formula  space group  system  theory  result  experiment
ordered In<sub>0.75</sub>Ga<sub>0.25</sub>P  P-43m, No. 215  fixed In<sub>3</sub>GaAs<sub>4</sub> cell  B3LYP  computed bandgap energy 0.95 eV  In0.75Ga0.25P (P63mc): band gap 1.6 eV (nanostructure, 10 K, photoluminescence assigned to band-to-band emission)
A15 Cr3Pt  Pm-3n  started as Pm-3n  DFT (r2SCAN)  ΔH<sub>f</sub> 0.22 eV per atom  -